Calculated properties

Q: What does r2SCAN give for trigonal NiCuAl3 (#164)?
A: The average volume per atom is 14.1 A^3/atom.

Q: What does r2SCAN give for triclinic tricalcium dinitride (#2)?
A: The elastic shear modulus is 23 GPa and the elastic modulus is 60 GPa.

Q: What does RPA, on RPBE's structures give for the (010) surface of Ca2Pd2Sb (Fdd2)?
A: The hydrogen adsorption energy in the random phase approximation is -0.47 eV, the CO adsorption energy (RPA) is -0.95 eV and the RPA adsorption energy of H relative to that of CO is 0.48 eV.

Q: What does r2SCAN give for Ga2Hf5N3 (R-3m)?
A: The D_calc is 12.22 g/cm3, the energy above the lowest-energy combination of other phases is 49 meV/atom, the crystal binding energy relative to isolated atoms is 6.53 eV/atom and the density of states at the Fermi level is 0.30 per eV per atom.

Q: What does r2SCAN+U+rVV10 give for triclinic PbFe5(HSO4)7(SO4)5 (#1)?
A: The formation energy per atom is -1.46 eV/atom.

Q: What does r2SCAN+rVV10 give for tetragonal AgCu9Be5Si5Te20 (#82)?
A: The average volume per atom is 25.0 A^3/atom.

Q: What does r2SCAN give for monoclinic Ag2In8As7Te3 (#8)?
A: The average volume per atom is 29.9 A^3/atom.

When Cd4GeS6 (Cc) is measured, the band gap is 2.49 eV (single crystal, direct, photocurrent quantum yield spectra).
Task: estimate the HSE06 result for Cd4GeS6 (Cc).
Answer: theoretical band gap E_g 2.45 eV

Q: What does r2SCAN give for trigonal Sm2Te3O12 (#164)?
A: The bulk elastic modulus is 115 GPa.

Q: What does r2SCAN+rVV10 give for trigonal Ge5O(AsO4)6 (#163)?
A: The average volume per atom is 14.2 A^3/atom.

Task: estimate the r2SCAN result for triclinic Ga2Nb11O18 (#2).
Answer: magnetic moment 0.00 μB/atom

Task: estimate the evGW0 result for Be2GeSiN4 (I-42m).
Answer: theoretical band gap E_g 5.37 eV

Q: What does HSE06 give for KGeTaO5 (Pnna)?
A: The theoretical band gap E_g is 5.57 eV.

Q: What does PBEsol give for trigonal Li24NiZn7P4 (#156)?
A: The D_calc is 2.76 g/cm3, the energy above the lowest-energy combination of other phases is 23 meV/atom and the density of states at the Fermi level is 0.16 per eV per atom.

Q: What does r2SCAN+rVV10 give for the (11-22) surface of AcGe2 (P6/mmm)?
A: The specific surface energy is 0.79 J/m^2.

Q: What does r2SCAN give for the (001) face of tetragonal Nd2CoO4 (#139) (remark: may be polar)?
A: The specific surface energy is 2.00 J/m^2.

Q: What does r2SCAN give for tetragonal LiNi6In13 (#119)?
A: The elastic shear modulus is 36 GPa and the elastic modulus is 95 GPa.

Q: What does r2SCAN give for He in an interstitial position (He(i)) in trigonal Hf10Ga7 (#162)?
A: The M_tot(host cell + one He atom) − M_tot(host cell) is 0.00 μB.

Task: estimate the r2SCAN result for orthorhombic Mg8TiHg5Zn2 (#25).
Answer: average volume per atom 19.5 A^3/atom

Q: What does r2SCAN give for monoclinic K2Na2GaVN4 (#14)?
A: The magnetic moment is 0.00 μB/atom.

Q: What does r2SCAN+rVV10 give for the (110) face of triclinic ZnIn10Al8SiP20 (#1) (remark: may be polar)?
A: The specific surface energy is 1.24 J/m^2.

Task: estimate the r2SCAN result for monoclinic SrScHf2N4 (#12).
Answer: magnetic moment 0.00 μB/atom

When Bi2Te3 (R-3m) is measured, the volume is 33.87 Å³/atom (diffraction).
Task: estimate the r2SCAN+D4 result for Bi2Te3 (P-3c1).
Answer: average volume per atom 37.0 A^3/atom

Q: What does r2SCAN+rVV10 give for the (010) surface of In3Al7Sb10 (Cm)?
A: The ionisation energy is 5.09 eV.